DFT results

Crystal & Space group & Theory & Volume [Å³/atom] & measured \\
\hline
Cd1 O3 Si1 & Cm & GGA-PBE & 12.5 & Cd1 O3 Si1 (P21/c): volume = 12.62 Å³/atom (293 K, diffraction) \\
C1 N1 Nb1 Ta1 & Pmm2 & PET-OMat-S (machine-learned potential) & 11.3 & - \\